DFT results

With r2SCAN, we obtain for TbNi2Ge2 (I4/mmm) a plasma energy of 4.91 eV, an rms Fermi velocity ⟨v_F²⟩^(1/2) of 4.93 ×10⁵ m/s, a ρ_0λ product of 11.2 ×10⁻¹⁶ Ω m², a smallest principal plasma frequency of 4.42 eV, a largest principal value of ω_p of 5.76 eV and a ρλ along the most favorable axis of 9.15 ×10⁻¹⁶ Ω m².

With r2SCAN, we obtain for ordered ScTe0.5S0.5 (No. 160) a plasma energy of 1.02 eV, an rms Fermi velocity ⟨v_F²⟩^(1/2) of 2.72 ×10⁵ m/s, a ρ_0λ product of 136 ×10⁻¹⁶ Ω m², a smallest principal plasma frequency of 0.74 eV, a largest principal value of ω_p of 1.14 eV and a ρλ along the most favorable axis of 112 ×10⁻¹⁶ Ω m².

Calculations on Rh3Nb2Ti (No. 65) with r2SCAN yield a plasma energy of 4.53 eV, an rms Fermi velocity ⟨v_F²⟩^(1/2) of 4.02 ×10⁵ m/s, a ρ_0λ product of 11.8 ×10⁻¹⁶ Ω m², a smallest principal plasma frequency of 3.08 eV, a largest principal value of ω_p of 5.10 eV and a ρλ along the most favorable axis of 9.33 ×10⁻¹⁶ Ω m².

Calculations on ordered Hf0.5Zr0.5CuSi2 (No. 99) with r2SCAN yield a plasma energy of 4.32 eV, an rms Fermi velocity ⟨v_F²⟩^(1/2) of 5.59 ×10⁵ m/s, a ρ_0λ product of 15.6 ×10⁻¹⁶ Ω m², a smallest principal plasma frequency of 3.50 eV, a largest principal value of ω_p of 4.67 eV and a ρλ along the most favorable axis of 13.5 ×10⁻¹⁶ Ω m².

With r2SCAN, we obtain for UPuN2 (R-3m) a plasma energy of 2.29 eV, an rms Fermi velocity ⟨v_F²⟩^(1/2) of 1.67 ×10⁵ m/s, a ρ_0λ product of 18.6 ×10⁻¹⁶ Ω m², a smallest principal plasma frequency of 2.13 eV, a largest principal value of ω_p of 2.58 eV and a ρλ along the most favorable axis of 17.4 ×10⁻¹⁶ Ω m².

With r2SCAN, we obtain for Sn4Co (No. 152) a plasma energy of 1.87 eV, an rms Fermi velocity ⟨v_F²⟩^(1/2) of 2.83 ×10⁵ m/s, a ρ_0λ product of 44.8 ×10⁻¹⁶ Ω m², a smallest principal plasma frequency of 1.41 eV, a largest principal value of ω_p of 2.56 eV and a ρλ along the most favorable axis of 25.9 ×10⁻¹⁶ Ω m².

Calculations on YbSe2 (No. 129) with r2SCAN yield a plasma energy of 4.34 eV, an rms Fermi velocity ⟨v_F²⟩^(1/2) of 3.03 ×10⁵ m/s, a ρ_0λ product of 16.5 ×10⁻¹⁶ Ω m², a smallest principal plasma frequency of 0.85 eV, a largest principal value of ω_p of 5.28 eV and a ρλ along the most favorable axis of 11.7 ×10⁻¹⁶ Ω m².

Calculations on Al9Pd3La2 (No. 15) with r2SCAN yield a plasma energy of 1.96 eV, an rms Fermi velocity ⟨v_F²⟩^(1/2) of 2.50 ×10⁵ m/s, a ρ_0λ product of 36.2 ×10⁻¹⁶ Ω m², a smallest principal plasma frequency of 1.69 eV, a largest principal value of ω_p of 2.23 eV and a ρλ along the most favorable axis of 28.5 ×10⁻¹⁶ Ω m².

Calculations on PdBa3Te2O9 (No. 164) with r2SCAN yield a plasma energy of 0.70 eV, an rms Fermi velocity ⟨v_F²⟩^(1/2) of 2.88 ×10⁵ m/s, a ρ_0λ product of 311 ×10⁻¹⁶ Ω m², a smallest principal plasma frequency of 0.66 eV, a largest principal value of ω_p of 0.77 eV and a ρλ along the most favorable axis of 262 ×10⁻¹⁶ Ω m².

Calculations on NbV8Al2 (C2/m) with r2SCAN yield a plasma energy of 1.82 eV, an rms Fermi velocity ⟨v_F²⟩^(1/2) of 1.47 ×10⁵ m/s, a ρ_0λ product of 24.0 ×10⁻¹⁶ Ω m², a smallest principal plasma frequency of 1.59 eV, a largest principal value of ω_p of 2.10 eV and a ρλ along the most favorable axis of 19.8 ×10⁻¹⁶ Ω m².

Calculations on La3IrBiO (P21/m) with r2SCAN+rVV10 yield a plasma energy of 2.13 eV, an rms Fermi velocity ⟨v_F²⟩^(1/2) of 2.86 ×10⁵ m/s, a ρ_0λ product of 34.4 ×10⁻¹⁶ Ω m², a smallest principal plasma frequency of 1.35 eV, a largest principal value of ω_p of 2.43 eV and a ρλ along the most favorable axis of 25.6 ×10⁻¹⁶ Ω m².

With r2SCAN, we obtain for TiRuPtGa (I-4m2) a plasma energy of 4.81 eV, an rms Fermi velocity ⟨v_F²⟩^(1/2) of 7.08 ×10⁵ m/s, a ρ_0λ product of 15.1 ×10⁻¹⁶ Ω m², a smallest principal plasma frequency of 1.79 eV, a largest principal value of ω_p of 7.94 eV and a ρλ along the most favorable axis of 5.60 ×10⁻¹⁶ Ω m².

Calculations on ThAc2LaP4 (No. 10) with r2SCAN+rVV10 yield a plasma energy of 3.40 eV, an rms Fermi velocity ⟨v_F²⟩^(1/2) of 7.10 ×10⁵ m/s, a ρ_0λ product of 30.3 ×10⁻¹⁶ Ω m², a smallest principal plasma frequency of 3.32 eV, a largest principal value of ω_p of 3.46 eV and a ρλ along the most favorable axis of 29.2 ×10⁻¹⁶ Ω m².

Calculations on Mo2Ti6Zr (No. 164) with r2SCAN yield a plasma energy of 2.85 eV, an rms Fermi velocity ⟨v_F²⟩^(1/2) of 2.21 ×10⁵ m/s, a ρ_0λ product of 14.6 ×10⁻¹⁶ Ω m², a smallest principal plasma frequency of 2.21 eV, a largest principal value of ω_p of 3.12 eV and a ρλ along the most favorable axis of 12.3 ×10⁻¹⁶ Ω m².

Calculations on ZnPt6Ni5 (No. 71) with r2SCAN yield a plasma energy of 5.47 eV, an rms Fermi velocity ⟨v_F²⟩^(1/2) of 4.38 ×10⁵ m/s, a ρ_0λ product of 9.32 ×10⁻¹⁶ Ω m², a smallest principal plasma frequency of 5.16 eV, a largest principal value of ω_p of 5.71 eV and a ρλ along the most favorable axis of 8.38 ×10⁻¹⁶ Ω m².

Calculations on TaMnP (P-62m) with r2SCAN yield a plasma energy of 2.51 eV, an rms Fermi velocity ⟨v_F²⟩^(1/2) of 2.78 ×10⁵ m/s, a ρ_0λ product of 23.2 ×10⁻¹⁶ Ω m², a smallest principal plasma frequency of 2.25 eV, a largest principal value of ω_p of 2.96 eV and a ρλ along the most favorable axis of 17.8 ×10⁻¹⁶ Ω m².

With r2SCAN, we obtain for AgPtSr4 (No. 15) a plasma energy of 2.45 eV, an rms Fermi velocity ⟨v_F²⟩^(1/2) of 3.84 ×10⁵ m/s, a ρ_0λ product of 33.7 ×10⁻¹⁶ Ω m², a smallest principal plasma frequency of 1.94 eV, a largest principal value of ω_p of 2.75 eV and a ρλ along the most favorable axis of 27.2 ×10⁻¹⁶ Ω m².

With r2SCAN, we obtain for TiW3Fe8 (P3m1) a plasma energy of 2.18 eV, an rms Fermi velocity ⟨v_F²⟩^(1/2) of 1.61 ×10⁵ m/s, a ρ_0λ product of 20.2 ×10⁻¹⁶ Ω m², a smallest principal plasma frequency of 1.90 eV, a largest principal value of ω_p of 2.31 eV and a ρλ along the most favorable axis of 18.5 ×10⁻¹⁶ Ω m².

With r2SCAN, we obtain for Cu2La2P3 (No. 12) a plasma energy of 0.37 eV, an rms Fermi velocity ⟨v_F²⟩^(1/2) of 2.11 ×10⁵ m/s, a ρ_0λ product of 838 ×10⁻¹⁶ Ω m², a smallest principal plasma frequency of 0.25 eV, a largest principal value of ω_p of 0.45 eV and a ρλ along the most favorable axis of 561 ×10⁻¹⁶ Ω m².

Calculations on orthorhombic PtSi with r2SCAN yield a plasma energy of 4.84 eV, an rms Fermi velocity ⟨v_F²⟩^(1/2) of 7.84 ×10⁵ m/s, a ρ_0λ product of 17.1 ×10⁻¹⁶ Ω m², a smallest principal plasma frequency of 4.58 eV, a largest principal value of ω_p of 4.99 eV and a ρλ along the most favorable axis of 15.4 ×10⁻¹⁶ Ω m². Experimentally, PtSi (Pnma) has a plasma energy of 3.69 eV (film, IR ellipsometry).

With r2SCAN+rVV10, we obtain for BiLa4As2P (No. 10) a plasma energy of 0.61 eV, an rms Fermi velocity ⟨v_F²⟩^(1/2) of 3.16 ×10⁵ m/s, a ρ_0λ product of 452 ×10⁻¹⁶ Ω m², a smallest principal plasma frequency of 0.57 eV, a largest principal value of ω_p of 0.67 eV and a ρλ along the most favorable axis of 403 ×10⁻¹⁶ Ω m².

With r2SCAN, we obtain for Fe4LuGe2 (No. 58) a plasma energy of 3.11 eV, an rms Fermi velocity ⟨v_F²⟩^(1/2) of 3.48 ×10⁵ m/s, a ρ_0λ product of 20.1 ×10⁻¹⁶ Ω m², a smallest principal plasma frequency of 2.62 eV, a largest principal value of ω_p of 3.46 eV and a ρλ along the most favorable axis of 18.6 ×10⁻¹⁶ Ω m².

Calculations on SnNb2Ti (No. 131) with r2SCAN yield a plasma energy of 3.39 eV, an rms Fermi velocity ⟨v_F²⟩^(1/2) of 2.64 ×10⁵ m/s, a ρ_0λ product of 12.5 ×10⁻¹⁶ Ω m², a smallest principal plasma frequency of 3.35 eV, a largest principal value of ω_p of 3.48 eV and a ρλ along the most favorable axis of 11.7 ×10⁻¹⁶ Ω m².

Calculations on AuSc2N (No. 63) with r2SCAN yield a plasma energy of 2.91 eV, an rms Fermi velocity ⟨v_F²⟩^(1/2) of 2.82 ×10⁵ m/s, a ρ_0λ product of 18.2 ×10⁻¹⁶ Ω m², a smallest principal plasma frequency of 1.97 eV, a largest principal value of ω_p of 3.42 eV and a ρλ along the most favorable axis of 14.1 ×10⁻¹⁶ Ω m².